[optB86b-vdW] Cu3Au-type Mn₃Ge, (001) biaxial strain, ε = -1%: cell volume per atom = 11.9 Å^3/atom
[mBEEF] HfPt2Ag (space group P4/mmm): cell volume per atom = 16.5 Å^3/atom
[DFT (LDA)] ordered Hf₀.₅Zr₀.₅N (space group P6₃/mmc): cell volume per atom = 11.4 Å^3/atom
[DFT-PBEsol] Cd4SSe2Te (space group P-4m2): cell volume per atom = 28.7 Å^3/atom
[PET-MAD-S 1.6 (machine-learned potential)] TiTaGe₂As₂ (space group P4mm): cell volume per atom = 16.8 Å^3/atom
[DFT (LDA)] CaO₃ (space group Aea2): cell volume per atom = 11.3 Å^3/atom
[DFT-PBEsol] MgIr₂Ga (space group P4/mmm), (100) biaxial strain, ε = +0.75%: cell volume per atom = 14.1 Å^3/atom
[r²SCAN+D3(BJ)] ordered Si₀.₂₅Ge₀.₇₅Cl₂ (space group Pm): cell volume per atom = 29.0 Å^3/atom
[DFT (LDA)] Pb3SnSTe3 (space group R3m): cell volume per atom = 29.7 Å^3/atom
[DFT-PBEsol] Al₂Se₃ (space group Imm2): cell volume per atom = 24.6 Å^3/atom [measured: Al2Se3 (Cc): volume 24.63 Å³/atom (diffraction)]
[SOGGA11] Ti₃Ir₂ZnGa₂Al (space group Amm2): cell volume per atom = 15.7 Å^3/atom
[PET-OMAD-S (machine-learned potential)] Ag2CdSiSTe3 (space group Cm): cell volume per atom = 28.1 Å^3/atom
[vdW-DF3-opt2] TiMoSi₃C₅ (space group P3m1), (0001) biaxial strain, ε = +1%: cell volume per atom = 11.6 Å^3/atom
[MACE-MPA-0 (machine-learned potential)] Ni5PtCu4Ga2 (space group C2/m): cell volume per atom = 12.2 Å^3/atom
[DFT-HSE06] ordered Hg₀.₂₅Zn₀.₇₅S₀.₇₅Te₀.₂₅ (space group R3m): cell volume per atom = 23.4 Å^3/atom
[optB86b-vdW] Zr₂TiAu (space group P4/mmm), (100) biaxial strain, ε = -1.6%: cell volume per atom = 19.4 Å^3/atom